1. rhombohedral KScTe2 (R-3m), same cell size and shape as RbScTe2: DFT (r2SCAN) shear modulus (VRH average) 17.84 GPa, Hill-averaged Young's modulus 43.54 GPa, elastic constant C11 56.70 GPa, elastic constant C12 14.44 GPa, elastic constant C13 11.61 GPa
2. hexagonal ScIrNiGa (P6_3mc): PET-OMat-S (machine-learned potential) bulk modulus B 135 GPa
3. hexagonal zinc sulfide (P6_3/mmc): DFT (r2SCAN) V/N 16.4 Å³ per atom; vs experiment: ZnS (10-layer polytype, P63mc): volume 19.76 Å³/atom (diffraction)
4. monoclinic Sn2Zn3Se2Te3 (C2/m): DFT (PBEsol) V/N 23.9 Å³ per atom
5. hexagonal Hf2ZrCr3N6 (P-62m), same cell size and shape as Hf2ZrMo3N6: MS-B86bl (remark: doubtful: the average over energy may be far from the value at the Fermi level itself, and can even change the other way) DOS near EF (about ±0.4 eV) 0.698 states/eV per atom
6. V3Si5C8 (P3m1): DFT (PBEsol) V/N 10.7 Å³ per atom
7. rhombohedral As2Ga2S3Te3 (R3m), +1% isotropic strain within the (0001) plane: r2SCAN+rVV10 V/N 23.5 Å³ per atom
8. 33R-silicon carbide, +1.2% isotropic strain within the (10-10) plane: DFT (r2SCAN) V/N 10.5 Å³ per atom; vs experiment: unstrained SiC (P3m1): volume 10.35 Å³/atom (diffraction)